{"formula": "In4NAs3", "sg": "R3m", "xc": "r2SCAN meta-GGA", "remark": "without LO-TO splitting", "top optical phonon [cm-1]": 497}
{"formula": "Ga4Al2P3As3", "sg": "P-4m2", "case": "+4.5% uniaxial strain along [100]", "xc": "r2SCAN meta-GGA", "remark": "without LO-TO splitting", "top optical phonon [cm-1]": 426}
{"formula": "YPb", "sg": "Cmcm", "xc": "HSE06 hybrid DFT", "remark": "without LO-TO splitting", "top optical phonon [cm-1]": 156}
{"formula": "Hf3PtSe8", "sg": "P-3m1", "case": "-0.8% biaxial strain in the (0001) plane", "xc": "r²SCAN+D3(BJ)", "remark": "without LO-TO splitting", "top optical phonon [cm-1]": 239}
{"formula": "HfNi6Al", "sg": "P4/mmm", "xc": "DFT (PBEsol)", "remark": "without LO-TO splitting", "top optical phonon [cm-1]": 338}
{"formula": "lithium aluminum diselenide", "sg": "I-42d", "xc": "DFT (PBEsol)", "remark": "without LO-TO splitting", "top optical phonon [cm-1]": 375}
{"formula": "KAg3ZrSe4", "sg": "P-43m", "case": "uniaxially strained by +0.8% along [110]", "xc": "r2SCAN meta-GGA", "remark": "without LO-TO splitting", "top optical phonon [cm-1]": 283}
{"formula": "In3Al2P2Sb3", "sg": "R3m", "xc": "r2SCAN meta-GGA", "remark": "without LO-TO splitting", "top optical phonon [cm-1]": 416}
{"formula": "rock-salt caesium fluoride", "case": "uniaxially strained by +0.8% along [001]", "xc": "DFT (PBEsol)", "remark": "without LO-TO splitting", "top optical phonon [cm-1]": 120, "measured": "CsF (Fm-3m): highest zone-centre phonon 127 cm⁻¹ (film, far-infrared transmission)"}
{"formula": "PtPdSi4", "sg": "P4/mmm", "case": "under 5 GPa pressure", "xc": "HSE06 hybrid DFT", "remark": "without LO-TO splitting", "top optical phonon [cm-1]": 429}
{"formula": "AgCuNiSnTe4", "sg": "I-4", "xc": "r2SCAN meta-GGA", "remark": "without LO-TO splitting", "top optical phonon [cm-1]": 215}
{"formula": "In2Al2PAs3", "sg": "P-4m2", "case": "-1% biaxial strain parallel to (110)", "xc": "DFT (PBEsol)", "remark": "without LO-TO splitting", "top optical phonon [cm-1]": 367}
{"formula": "NaCuC2", "sg": "P4/mmm", "case": "-1% biaxial strain parallel to (110)", "xc": "r2SCAN meta-GGA", "remark": "without LO-TO splitting", "top optical phonon [cm-1]": 2033}
{"formula": "germanium monotelluride", "sg": "I4/m", "xc": "rVV10", "remark": "without LO-TO splitting", "top optical phonon [cm-1]": 187, "measured": "GeTe (rhombohedral, R3m): highest zone-centre phonon 123 cm⁻¹ (A1 mode, Raman)"}
{"formula": "TiSi2-type RuAl2", "xc": "PET-OMAD-S (machine-learned potential)", "remark": "without LO-TO splitting", "top optical phonon [cm-1]": 458}
{"formula": "gallium orthoniobate", "sg": "I-4", "xc": "DFT (PBEsol)", "remark": "without LO-TO splitting", "top optical phonon [cm-1]": 1012}
{"formula": "LuO3", "sg": "Cmcm", "xc": "DFT (PBEsol)", "remark": "without LO-TO splitting", "top optical phonon [cm-1]": 1171}
{"formula": "Al2Se5", "sg": "I4/m", "case": "+1% equibiaxial strain in (001), other strain components zero", "xc": "DFT (PBEsol)", "remark": "without LO-TO splitting", "top optical phonon [cm-1]": 400}
{"formula": "BaSr3Mg2P4", "sg": "Cm", "xc": "DFT (PBEsol)", "remark": "without LO-TO splitting", "top optical phonon [cm-1]": 320}
{"formula": "VNi6Cd", "sg": "P4/mmm", "xc": "r2SCAN meta-GGA", "remark": "without LO-TO splitting", "top optical phonon [cm-1]": 293}
{"formula": "orthorhombic cadmium diphosphide", "case": "+2.4% equibiaxial strain in (001), other strain components zero", "xc": "r2SCAN meta-GGA", "remark": "without LO-TO splitting", "top optical phonon [cm-1]": 446, "measured": "unstrained CdP2 (P43212): highest zone-centre phonon 465.7 cm⁻¹ (single crystal, infrared reflectance)"}
{"formula": "zinc-blende boron monophosphide", "case": "uniaxially strained by -1% along [110]", "xc": "r2SCAN meta-GGA", "remark": "without LO-TO splitting", "top optical phonon [cm-1]": 831, "measured": "unstrained BP (zinc blende, F-43m): highest zone-centre phonon 794 cm⁻¹ (300 K, Raman scattering)"}
{"formula": "NiAl4Si", "sg": "P4/mmm", "case": "keeping the PtAl4Si lattice", "xc": "r2SCAN meta-GGA", "remark": "doubtful; without LO-TO splitting", "top optical phonon [cm-1]": 353}
{"formula": "NaLaOsH6", "sg": "F-43m", "xc": "r2SCAN meta-GGA", "remark": "without LO-TO splitting", "top optical phonon [cm-1]": 1951}
{"formula": "In3AlSb3As", "sg": "Cm", "case": "-1.5% uniaxial strain along [100], other dimensions held", "xc": "DFT (PBEsol)", "remark": "without LO-TO splitting", "top optical phonon [cm-1]": 327}
{"formula": "Cs2PbF2Cl2", "sg": "I4/mmm", "xc": "DFT (PBEsol)", "remark": "without LO-TO splitting", "top optical phonon [cm-1]": 185}
{"formula": "NbCoRuSi2", "sg": "I-4m2", "case": "on the lattice of NbCoNiSi2", "xc": "HSE12", "remark": "doubtful: the cells may be in different spin or electronic states, so their differences needn't come from the stated change; without LO-TO splitting", "top optical phonon [cm-1]": 586}
{"formula": "niobium tetratelluride", "sg": "P4/mcc", "xc": "DFT (PBEsol)", "remark": "without LO-TO splitting", "top optical phonon [cm-1]": 225}
{"formula": "Y6AlGaN2", "sg": "Fm-3m", "case": "+6.75% [110]/[001] shear strain", "xc": "DFT (PBEsol)", "remark": "without LO-TO splitting", "top optical phonon [cm-1]": 444}
{"formula": "Ga3In2As4Sb", "sg": "Imm2", "xc": "PET-OMat-S (machine-learned potential)", "remark": "without LO-TO splitting", "top optical phonon [cm-1]": 240}
{"formula": "Ge3S2Se3Te", "sg": "P3m1", "case": "keeping the Hf3S2Se3Te lattice", "xc": "rVV10", "remark": "without LO-TO splitting", "top optical phonon [cm-1]": 293}
{"formula": "hcp Pt", "sg": "P63/mmc", "xc": "EAM (force field)", "remark": "without LO-TO splitting", "top optical phonon [cm-1]": 151}